DFT results

With SevenNet-l3i5 (machine-learned potential), we obtain for orthorhombic AlB<sub>2</sub>N<sub>2</sub>P in Imm2, orthorhombic (-2.4% isotropic strain within the (001) plane) (remark: doubtful: it relaxed to a cell whose proportions differ from the given one's by over 8%) an energy relative to the unstrained cell of 9.927 meV/atom and a mean in-plane stress, positive in tension of -4.866 GPa.
With MACE-MPA-0 (machine-learned potential), we obtain for orthorhombic CoPtSi<sub>2</sub> in Pmc2<sub>1</sub>, orthorhombic (+0.75% isotropic strain within the (001) plane) an energy relative to the unstrained cell of 1.492 meV/atom and a mean in-plane stress, positive in tension of 2.361 GPa.
With PBE+U, we obtain for Be3CdO4 in Amm2 (on the lattice of Be3ZnO4) a calculated band gap of 2.55 eV.
With PW91, we obtain for orthorhombic Al<sub>4</sub>NSb<sub>3</sub> in Cmmm, orthorhombic (remark: doubtful) a density of states within about 0.2 eV of the Fermi level of 0.381 states/eV per atom.
With PBEsol, we obtain for tetragonal Ba<sub>3</sub>ZrSn<sub>2</sub>O<sub>9</sub> in P4/mmm, tetragonal (+1.2% isotropic strain within the (001) plane) a hole mass (harmonic mean over directions) of 1.329 m_e.
Calculations on orthorhombic MgZrTiO<sub>5</sub> in Amm2, orthorhombic ([100]–[010] shear strain: +4.5%) with rigid-ion Morse (force field) yield an energy relative to the unstrained cell of 5.820 meV/atom and a shear stress of 3.243 GPa.
With rSCAN, we obtain for tetragonal Sr<sub>3</sub>Zr<sub>3</sub>In<sub>2</sub>C<sub>2</sub> in P-4m2, tetragonal (remark: doubtful: it includes the strain energy of another functional's geometry) a formation energy of -0.16 eV per atom.
With PBEsol, we obtain for orthorhombic lead metastannate in Pca2<sub>1</sub>, orthorhombic a calculated smallest direct gap of 2.131 eV. Experimentally, PbSnO3 (Fd-3m) has a band gap of 2.8 eV (powder, UV-vis diffuse reflectance).